1. Fe₂CoMn (R3̄m): GGA-PBEsol (remark: doubtful) density of states N(E) averaged over approximately E_F ± 0.2 eV 1.361 states/eV per atom, Fermi-surface average of v_F 2.932 10⁵ m/s, DOS spin polarization near E_F -9.94 %, largest local spin magnetic moment μ_spin 1.308 μB, directionally averaged bare plasma frequency 6.381 eV, ħω_p,ab 6.971 eV
2. TiPtS₂Se₂ (P3̄m1): GFN1-xTB (tight binding) (remark: doubtful: it relaxed to a cell whose proportions differ from the given one's by over 8%) cell volume per atom 17.8 A^3/atom
3. CsSbP₂O₈ (P3̄), -0.8% uniaxial strain along [0001]: HSE06@PBE calculated band-gap energy 5.05 eV
4. GaAlP₂ (P3m1): r²SCAN Debye temperature from elastic constants 491.2 K
5. Al₄Sb₃P (P4̄3m), -3% biaxial strain in the (001) plane, other dimensions held: PET-OMat-S+D3(BJ) (machine-learned potential) (remark: without LO-TO splitting) maximum zone-center phonon frequency (no LO-TO splitting) 411 cm⁻¹
6. SiGe (P3m1), at 1 GPa: GGA-PBE (remark: doubtful) electron effective mass m* 0.19 m_0
7. TaMoGeSi3 (P4mm): r²SCAN density of states N(E) averaged over approximately E_F ± 0.2 eV 0.218 states/eV per atom
8. Ga6AlAs7 (R3m), +1.5% uniaxial strain along [1-100]: PET-OMAD-S (machine-learned potential) strain energy 1.583 meV per atom, applied uniaxial stress (σ > 0 for tension) 1.484 GPa
9. HfSnP₂I₂ (Pm): LDA (VWN) density of states N(E) averaged over approximately E_F ± 0.2 eV 0.351 states/eV per atom
10. Li3AgB4C4 (P2/m): PET-MAD-S 1.6 (machine-learned potential) B_0 149 GPa
11. zinc-blende ZnS, +3% biaxial strain in the (001) plane, other dimensions held: GGA-PBE mean NN distance 2.401 Å, minimum first-shell distance around S 2.401 Å, distance from S to its farthest first-shell neighbor 2.401 Å
12. PdPb₂ (I4/mcm), +1.5% uniaxial strain along [001]: r²SCAN a-axis lattice constant 6.906 Å, lattice parameter c 5.995 Å, density 12.10 g/cm^3, mean NN distance 2.986 Å, minimum first-shell distance around Pb 2.986 Å, distance from Pb to its farthest first-shell neighbor 3.757 Å; vs lab value: unstrained PdPb2 (I4/mcm): a = 6.859, c = 5.838 Å
13. GaB₃N₂P₂ (Pmm2), at 4 GPa: optB86b-vdW m_h* (harmonic average over directions) 0.342 m_0
14. PtPd₃Ge₂Si₂ (Pm): r²SCAN cell volume per atom 15.6 A^3/atom
15. ZnSiO₃ (Ibam), +1% uniaxial strain along [010]: DFT-LDA m_h* (harmonic average over directions) 1.642 m_0
16. Co₄TiGeO₈ (Cm): r²SCAN total magnetic moment per atom 0.86 μB/atom
17. In₅SbAs₄ (I4̄m2): PET-OMat-S (machine-learned potential) E_f -0.20 eV atom⁻¹
18. BaFeF₄ (Cmc2₁), spins ferromagnetic: GGA-PBE a-axis lattice constant 4.344 Å, lattice parameter b 15.21 Å, lattice parameter c 5.803 Å, density 4.664 g/cm^3, mean NN distance 2.151 Å; vs lab value: BaFeF4 (Cmc21): a = 4.24, b = 14.873, c = 5.834 Å (diffraction, on the paper's own axes), density = 4.74 g/cm³
19. TiSSe (P2₁/m): DFT-LDA cell volume per atom 18.8 A^3/atom
20. SiGe₅N₈ (I4̄), +0.75% biaxial strain in the (001) plane: LAK electron effective mass m* 0.26 m_0
21. TiVO₄ (Pmn2₁): r²SCAN density of states N(E) averaged over approximately E_F ± 0.4 eV 0.286 states/eV per atom, DOS spin polarization near E_F 99.74 %, largest local spin magnetic moment μ_spin 1.069 μB
22. SnZn₄S₅ (R3m): GGA-PBE electron effective mass m* 0.19 m_0
23. La₂Co₃Cu₃ (Pmmm), +2.4% biaxial strain in the (001) plane: DFT-LDA strain energy 5.781 meV per atom
24. CaPd₂As₂ (I4/mmm): SevenNet-l3i5 (machine-learned potential) (remark: without LO-TO splitting) maximum zone-center phonon frequency (no LO-TO splitting) 238 cm⁻¹